Calculated properties

According to r2SCANh, Al1 Ge1 O3 [P3̄1m] has a calculated direct band gap of 5.04 eV, a calculated fundamental gap including spin–orbit effects of 5.05 eV, a calculated density of 4.24 g cm⁻³ and an energy above the lowest-energy combination of other phases of 22 meV atom⁻¹.
At the HSE06 level, TbAgO2 [R-3m] (remark: 4f levels left out) shows a calculated direct band gap of 4.31 eV.
At the HSE06 level, Ba3AlO5 [Pnma] shows a calculated direct band gap of 1.87 eV.
According to HSE06, chalcostibite-type CuSbSe₂ has a calculated direct band gap of 1.30 eV.
According to HSE06+D3, ottemannite Sn₂S₃ has a calculated direct band gap of 1.10 eV, a calculated density of 4.97 g cm⁻³ and an energy above the lowest-energy combination of other phases of 2 meV atom⁻¹. Experiment gives Sn2S3 (Pnma) a density of 4.806 g/cm³ (ottemannite, calculated from X-ray cell).
According to HSE06, Ag1 As1 O2 [Pbca] has a calculated direct band gap of 3.19 eV and a calculated fundamental gap including spin–orbit effects of 3.15 eV.
According to r2SCANh, ordered Mg₀.₂Zn₀.₈O [P3m1] has a calculated direct band gap of 2.36 eV, a calculated density of 5.18 g cm⁻³ and an energy above the lowest-energy combination of other phases of 23 meV atom⁻¹. In the lab, Mg0.2Zn0.8O (alloy, Fm-3m) shows a smallest direct gap of 4.73 eV (film, abstract says band gap).
According to HSE06, Cu2 Se3 Si1 [Cc] has a calculated direct band gap of 1.50 eV, a calculated density of 5.16 g cm⁻³ and an energy above the lowest-energy combination of other phases of -19 meV atom⁻¹. When it is measured, the density is 5.15 g/cm³ (β, monoclinic).
According to HSE06, Ba5Ta4O15 [P-3m1] has a calculated direct band gap of 4.67 eV, a calculated density of 7.96 g cm⁻³ and an energy above the lowest-energy combination of other phases of -22 meV atom⁻¹.
According to HSE06, Hg1 O6 Ta2 [Pbcn] has a calculated direct band gap of 3.74 eV, a calculated fundamental gap including spin–orbit effects of 3.66 eV, a calculated density of 9.68 g cm⁻³ and an energy above the lowest-energy combination of other phases of 49 meV atom⁻¹.
According to r2SCAN+U, Cr1 O6 Pt1 Sb1 [P4₂nm] has a calculated direct band gap of 1.57 eV and a calculated fundamental gap including spin–orbit effects of 1.53 eV.
At the HSE06 level, P2 Se3 [P2₁/c] shows a calculated direct band gap of 2.63 eV.
At the HSE06 level, S5 Sb1 Se1 [P1] shows a calculated direct band gap of 2.41 eV.
According to HSE06, In1 Se3 Y1 [R3m] has a calculated direct band gap of 1.49 eV.
According to HSE06, ordered GeSe₀.₇₅S₀.₂₅ [P1̄] has a calculated direct band gap of 1.45 eV.
According to HSE06, Al2 Cu1 P1 Se2 [I4̄m2] has a calculated direct band gap of 2.08 eV, a calculated density of 3.96 g cm⁻³ and an energy above the lowest-energy combination of other phases of 11 meV atom⁻¹.
At the HSE06 level, Ag2MgSnTe4 [I-42m] shows a calculated direct band gap of 0.82 eV.
At the r2SCAN+U level, Ruddlesden–Popper Sr₃Ti₂O₇ [I4/mmm] shows a calculated direct band gap of 2.81 eV.
At the HSE06 level, O1 Se1 Zn2 [I4̄2d] shows a calculated direct band gap of 1.76 eV, a calculated density of 5.63 g cm⁻³ and an energy above the lowest-energy combination of other phases of 110 meV atom⁻¹.
At the HSE06 level, Cd1 Mg2 Se5 Zn2 [Imm2] shows a calculated direct band gap of 2.46 eV.
At the HSE06 level, Bi2NiO6 [P42/mnm] shows a calculated direct band gap of 0.78 eV and a calculated density of 8.49 g cm⁻³.
At the r2SCANh level, α-SrTa₂O₆ shows a calculated direct band gap of 4.68 eV, a calculated density of 7.68 g cm⁻³ and an energy above the lowest-energy combination of other phases of -30 meV atom⁻¹. When it is measured, the band gap is 4.4 eV (orthorhombic).
At the HSE06 level, Ba3 O26 Si4 Ta6 [P6̄2m] shows a calculated direct band gap of 4.64 eV, a calculated fundamental gap including spin–orbit effects of 4.62 eV, a calculated density of 6.15 g cm⁻³ and an energy above the lowest-energy combination of other phases of -24 meV atom⁻¹.
At the HSE06 level, Ag1 Ga1 Te3 Zn1 [Cm] shows a calculated direct band gap of 0.93 eV and a calculated fundamental gap including spin–orbit effects of 0.78 eV.